DFT results

MS2 run on Na2Cd2CTe [Pmm2] (remark: doubtful: it includes the strain energy of another functional's geometry) finished: formation energy = 0.28 eV per atom
r2SCAN meta-GGA run on zinc blende boron antimonide finished: density = 6.091 g/cm³, mean distance to the nearest neighbour = 2.273 Å, lattice constant a = 5.248 Å, mean distance from the Sb site to its 4 nearest neighbours = 2.273 Å
DFT (PBE) run on InNbS4 [Cmmm], at 4 GPa finished: longest distance from In to its first shell of neighbours = 2.504 Å, change in volume = -5.746 %
rSCAN run on InAl2BN4 [Pm] finished: hole mass (harmonic mean over directions) = 0.691 m_e
PET-MAD-S 1.6 (machine-learned potential) run on TaTiAl6 [C2/m] finished: shear modulus (Hill average) = 96.30 GPa, Young's modulus (Hill average) = 224.2 GPa
DFT (PBE) run on CaMnO2 [C2/m], -0.8% biaxial strain in the (001) plane finished: lattice constant a = 5.660 Å, lattice constant b = 3.276 Å, lattice constant c = 5.659 Å, density = 4.272 g/cm³, mean distance to the nearest neighbour = 2.286 Å, shortest distance from Mn to its first shell of neighbours = 2.264 Å
PET-OMAD-S (machine-learned potential) run on Ba2CaB2O6 [C2/m], -3% biaxial strain parallel to (001), zero out-of-plane strain finished: energy relative to the unstrained cell = 22.14 meV/atom, mean in-plane stress, positive in tension = -9.372 GPa
r²SCAN+SOC run on WMoTe4, atomically thin sheet finished: ionization potential = 4.75 eV
PW91 run on CdAl2Se2Te2 [C2], ε_biax = +1.5% in the (001) plane finished: computed smallest direct gap = 1.566 eV
SevenNet-l3i5 (machine-learned potential) run on CSi2O6 [C2] (remark: without LO-TO splitting) finished: highest zone-center phonon frequency = 1149 cm⁻¹
PBE+U run on LiDyCrO4 [Pmmn] finished: lattice constant a = 3.731 Å, lattice constant b = 3.862 Å, lattice constant c = 10.95 Å
DFT-LDA run on InGa5Te6, atomically thin sheet finished: hole mass (harmonic mean over directions) = 0.370 m_e
PBE+D3(BJ) run on indium monosulfide (InS) [R3m] finished: density = 4.640 g/cm³, mean distance to the nearest neighbour = 2.536 Å, lattice constant a = 3.887 Å, lattice constant c = 24.10 Å, mean distance from the S site to its 3 nearest neighbours = 2.536 Å [experiment: InS (Pnnm): density = 5.18 g/cm³]
HSE06@PBE run on Hg2As3I [C2/c] finished: computed smallest direct gap = 1.270 eV
r2SCAN meta-GGA run on NbRuCuAl [Pmmm] finished: formation energy = -0.29 eV per atom
PET-OMAD-S (machine-learned potential) run on beta-germanium nitride finished: volume = 12.4 Å³ per atom
DFT (PBEsol) run on Ca2In2O5 [I4/mmm] finished: volume = 14.8 Å³ per atom
DFT-LDA run on Mn4Ni3Pd [Im-3m], +2% biaxial strain in the (111) plane finished: volume = 12.0 Å³ per atom
DFT (PBE) run on Ba2ZrTiO6 [P4/mmm] finished: lattice constant a = 5.830 Å, lattice constant c = 4.160 Å, density = 5.986 g/cm³, mean distance to the nearest neighbour = 2.206 Å, shortest distance from O to its first shell of neighbours = 1.998 Å, longest distance from O to its first shell of neighbours = 2.125 Å
DFT (PBE) run on LuCuNiGe2 [P4/nmm] finished: formation energy = -0.49 eV per atom
r²SCAN+D3(BJ) run on titanium (Ti) [Im-3m] finished: density of states within about 0.2 eV of the Fermi level = 2.139 states/eV per atom, mean Fermi velocity = 3.103 10⁵ m/s
r2SCAN meta-GGA run on Hf3N2O3 [Cmcm], uniaxial strain ∥ [001]: +2.25%, transverse dimensions constant finished: computed band gap = 3.71 eV
DFT (PBE) run on NiB [Pm-3m] finished: density = 7.241 g/cm³, mean distance to the nearest neighbour = 2.179 Å, lattice constant a = 2.517 Å, mean distance from the B site to its 8 nearest neighbours = 2.179 Å [experiment: NiB (CrB type, Cmcm): density = 7.13 g/cm³]
rVV10 run on WMoO6 [P21/m], ε_biax = +1% in the (001) plane finished: mean electron effective mass = 0.69 electron masses
LAK run on CoPtGeSi [Pmn21] finished: density of states within about 0.2 eV of the Fermi level = 0.164 states/eV per atom
SevenNet-l3i5 (machine-learned potential) run on CdZnSn2O6 [R3], strained +1.12% in shear between [1-100] and [0001] finished: energy relative to the unstrained cell = 0.103 meV/atom, shear stress = 0.233 GPa
r2SCAN meta-GGA run on HfTi4N5 [I4/m], uniaxial strain ∥ [001]: +3%, transverse dimensions constant finished: mean distance to the nearest neighbour = 2.111 Å, shortest distance from Ti to its first shell of neighbours = 2.097 Å, longest distance from Ti to its first shell of neighbours = 2.222 Å
HSE06@PBE run on HgMgS2 [P3m1] finished: computed smallest direct gap = 1.748 eV
DFT (PBEsol) run on Ca2LaCP [P4mm], ε_biax = +0.75% in the (001) plane finished: density of states within about 0.2 eV of the Fermi level = 0.131 states/eV per atom, energy relative to the unstrained cell = 0.614 meV/atom, mean in-plane stress, positive in tension = 0.533 GPa
DFT (PBE) run on ScLu2AlO6 [R3] finished: volume = 11.6 Å³ per atom
HSE06@PBE run on MgZnO2 [P3m1], pressure: 2.5 GPa finished: computed band gap = 3.66 eV [experiment: MgZnO2 (alloy, P63mc): band gap = 4.5 eV (film)]
r2SCAN meta-GGA run on GeSi5 [Pmma], at 3 GPa (remark: without LO-TO splitting) finished: highest zone-center phonon frequency = 524 cm⁻¹